Computed values

GeSiO4 (I-4), -2% biaxial strain in the (001) plane | CHGNet 0.3.0 (machine-learned potential) | energy relative to the unstrained structure: 1.400 meV atom⁻¹ | average in-plane stress (tensile positive): -0.697 GPa
CuHFCl (R3m) | r²SCAN+D4 | effective mass of electrons: 0.39 m₀
LaB6 (Pm-3m) | PBEsol | V/N: 10 Å³/atom [measured: volume 10.26 Å³/atom (diffraction)]
Sc-Ir-Co compound Sc4Ir7Co (C2/m), +2.4% uniaxial strain along [001] | MACE-MPA-0 (machine-learned potential) | V/N: 17 Å³/atom
potassium zinc sulfide (K6ZnS4) (P6_3mc), -1.5% uniaxial strain along [11-20] | r²SCAN | effective mass of electrons: 0.41 m₀
Si3Ge2Sn (Imm2), -2.4% uniaxial strain along [100] | GFN1-xTB (tight binding) | energy relative to the unstrained structure: 3.946 meV atom⁻¹ | stress along the uniaxial loading direction (positive for tension): -2.179 GPa
GeBiGaSe4 (I-4m2), on the lattice of GeBiSbSe4 | PBEsol | DOS near E_F (about ±0.2 eV): 0.300 states/eV per atom
1T-PdTe2, at 3 GPa | MACE-MPA-0 (machine-learned potential) | lowest Γ-point phonon frequency excluding acoustic modes (imaginary reported as negative): 73.89 cm^-1
SnTe, sheet | LDA | lowest Γ-point phonon frequency excluding acoustic modes (imaginary reported as negative): 38.60 cm^-1
K (Im-3m) | PBEsol | C44: 2.91 GPa | Poisson's ratio (Voigt–Reuss–Hill average): 0.339 [measured: C44 1.9 GPa (bcc, 298 K), Poisson's ratio 0.381 (Voigt-Reuss-Hill average of measured elastic constants)]
cadmium tin sulfide (CdSnS2) (R3m), -1.5% uniaxial strain along [1-100] | PBE0@PBE | computed lowest direct band-gap energy E_dir: 1.098 eV
zinc scandium sulfide (Zn2Sc2S5) (P-3m1) | vdW-DF-C09 | effective mass of electrons: 0.39 m₀
MgZrF6 (Fm-3m), at 20 GPa | SevenNet-0+D3(BJ) (machine-learned potential) | V/N: 14 Å³/atom
corundum-type In2O3 | HSE06@PBE | computed lowest direct band-gap energy E_dir: 2.404 eV [measured: In2O3 (cubic bixbyite, Ia-3): band gap 2.7 eV (single crystal, photoemission)]
indium aluminum oxide (InAl3O6) (R3), +0.75% biaxial strain in the (10-10) plane | PBE0@PBE | computed energy gap: 5.8 eV
NbMoS3Se (P3m1) | r²SCAN+rVV10 (remark: doubtful: it includes the strain energy of another functional's geometry) | ΔE_f: -1.1 eV atom⁻¹
lead lanthanum zirconium oxide (PbLa2ZrO6) (P2_1/c) | PBEsol | ρ: 7.017 g/cm³ | average nearest-neighbour interatomic distance: 2.200 Å | cell parameter a: 9.568 Å | b-axis lattice constant: 5.572 Å | cell length c: 5.968 Å | angle β between the conventional lattice vectors a and c: 90.63 degrees
Sc3SbSeTe5 (Cm) | PBE (remark: doubtful) | effective mass of electrons: 0.60 m₀
scandium copper indium oxide (ScCu3In2O6) (C2/m) | SevenNet-l3i5 (machine-learned potential) | V/N: 14 Å³/atom
copper gallium telluride (CuGaTe2) (C2/m) | PBE (remark: doubtful: it relaxed to a cell whose proportions differ from the given one's by over 8%) | V/N: 23 Å³/atom
AlCo2Ni (P21/m) | PET-OMat-S (machine-learned potential) (remark: without LO-TO splitting) | ω_max(Γ): 355 cm^-1
LiLaHfZrO6 (I-4) | r²SCAN | reciprocal of the direction-averaged inverse hole effective mass: 1.159 m₀
AuCu3Sn4 (P2/m) | MACE-MPA-0 (machine-learned potential) | arithmetic mean of the Voigt and Reuss shear moduli: 21.75 GPa | Young's modulus E in the Hill approximation: 59.22 GPa | Poisson's ratio (Voigt–Reuss–Hill average): 0.361 | v_L (polycrystal): 3.390 km/s | polycrystalline shear wave velocity: 1.580 km/s | elastic Debye temperature θ_D: 193.4 K
Ta4NbC5 (P-6m2) | PET-MAD-S 1.6 (machine-learned potential) | lowest Γ-point phonon frequency excluding acoustic modes (imaginary reported as negative): 44.40 cm^-1
Si4GeC3 (P-43m), -0.5% uniaxial strain along [111] | SevenNet-l3i5 (machine-learned potential) | energy relative to the unstrained structure: 0.229 meV atom⁻¹ | stress along the uniaxial loading direction (positive for tension): -1.111 GPa
hafnium zirconium carbide (Hf2ZrC3) (C2/m) | PBE | DOS near E_F (about ±0.4 eV): 0.146 states/eV per atom
Li2TiSiO5 (P4/nmm), +0.75% biaxial strain in the (001) plane | PBE | V/N: 11 Å³/atom
IF3 (Cmc2_1), +4.5% shear strain between [001] and [010] | PET-OMat-S+D3(BJ) (machine-learned potential) | energy relative to the unstrained structure: 1.083 meV atom⁻¹ | stress in shear: 0.481 GPa
strontium tin titanium oxide (Sr3SnTi2O9) (P4/mmm) | rigid-ion Morse (force field) | incompressibility: 163 GPa
cesium potassium bromide (CsKBr2) (P-3m1), +0.75% biaxial strain in the (0001) plane | PBEsol | lowest Γ-point phonon frequency excluding acoustic modes (imaginary reported as negative): 51.91 cm^-1 | one-third of the trace of the high-frequency dielectric tensor: 2.652
tungsten molybdenum silicide (W3Mo2Si10) (Fmmm), +1.5% uniaxial strain along [100] | PBEsol | cell parameter a: 4.593 Å | b-axis lattice constant: 7.802 Å | cell length c: 22.59 Å | ρ: 8.404 g/cm³ | average nearest-neighbour interatomic distance: 2.583 Å | shortest Mo–neighbor distance in the first coordination shell: 2.591 Å
ScAlAs2 (P4/mmm) | SevenNet-l3i5 (machine-learned potential) | V/N: 20 Å³/atom